Computed values

CsUTiTe5 in Pmma, ε_biax = +2.4% in the (001) plane | SevenNet-l3i5 (machine-learned potential) | volume per atom: 36.2 Å³/atom
K2LiGaF6 in Fm-3m, 5 GPa | PET-OMAD-S+D3(BJ) (machine-learned potential) | volume per atom: 11.3 Å³/atom
NaMgAsO4 in I-4 | HSEsol | volume per atom: 15.0 Å³/atom
C14 YOs2, ε_biax = +2.4% in the (0001) plane | DFT (PBEsol) | volume per atom: 17.8 Å³/atom
NbAu5 in Cmmm | r²SCAN+SOC | volume per atom: 17.5 Å³/atom
RhGe in F-43m | r2SCAN meta-GGA | volume per atom: 20.3 Å³/atom; vs experimental value: RhGe (Pnma): volume 15.01 Å³/atom (diffraction)
Mn3Al5 in Cmmm, ε_biax = -0.75% in the (001) plane | DFT (PBEsol) | volume per atom: 13.3 Å³/atom
Tl2Cu2ZrSe4 in C2/m, ε_biax = +0.5% in the (001) plane | r2SCAN meta-GGA | volume per atom: 23.8 Å³/atom
IrAl2 in Fm-3m, +1% uniaxial strain along [111] | DFT (PBEsol) | volume per atom: 16.8 Å³/atom
In3P2Sb in I4/mmm | DFT (PBEsol) | volume per atom: 22.9 Å³/atom
ZnInGaSe3Te in P1, ordered, space group P1, 67% unlike pairs | r2SCAN meta-GGA | volume per atom: 27.8 Å³/atom
ordered inverse spinel Zn2TiO4 | r2SCAN meta-GGA | volume per atom: 10.8 Å³/atom; vs experimental value: volume 10.81 Å³/atom (diffraction)
AgBi3As2Te2 in P-4m2 | optPBE-vdW | volume per atom: 38.1 Å³/atom
SrCd5P4 in P-3m1 | SOGGA | volume per atom: 21.6 Å³/atom
La2AgAuIn4 in Amm2 | r²SCAN+rVV10+SOC | volume per atom: 24.4 Å³/atom
Cd2Pb3O8 in C2/m | r2SCAN meta-GGA | volume per atom: 15.2 Å³/atom